Crystal; Space group; Case; Functional; Result; experimental value
Ga2Zn3Pt3; Pmm2, No. 25; in the unit cell of Pt3Cd3Ga2; PBEsol; density of states within about 0.2 eV of the Fermi level 0.347 states/eV per atom; -
SnMn3C; Pm-3m, No. 221; under biaxial strain of -1% in the (001) plane; PBEsol; "density of states within about 0.2 eV of the Fermi level 0.788 states/eV per atom; spin polarisation near the Fermi level -36.87 %; largest spin moment on one atom 1.088 μB"; unstrained SnMn3C (cubic antiperovskite, Pm-3m): ordered moment 2.4 μB (powder, for Mn, neutron diffraction)
ScTe; P63/mmc; started as P63/mmc; PBE; density of states within about 0.2 eV of the Fermi level 0.530 states/eV per atom; -
RuCoAl2; P4/mmm; -; SCAN; "density of states within about 0.2 eV of the Fermi level 0.415 states/eV per atom; mean Fermi velocity 5.180 10⁵ m/s"; -
CuSb2GaTe5; P3m1, No. 156; under biaxial strain of +1.2% in the (0001) plane; PBE+D3(BJ); "density of states within about 0.2 eV of the Fermi level 0.300 states/eV per atom; mean in-plane stress, positive in tension 0.860 GPa"; -
BaHfAsBi; R3m, No. 160; in the unit cell of BaHfSbBi; SCAN; "density of states within about 0.2 eV of the Fermi level 0.224 states/eV per atom; mean Fermi velocity 5.062 10⁵ m/s"; -
PdAuSn8; C222; -; PBEsol; density of states within about 0.2 eV of the Fermi level 0.381 states/eV per atom; -
Al2Sn; Immm, No. 71; under biaxial strain of +1.6% in the (010) plane; PBE+SOC; "density of states within about 0.2 eV of the Fermi level 0.463 states/eV per atom; mean Fermi velocity 13.74 10⁵ m/s"; -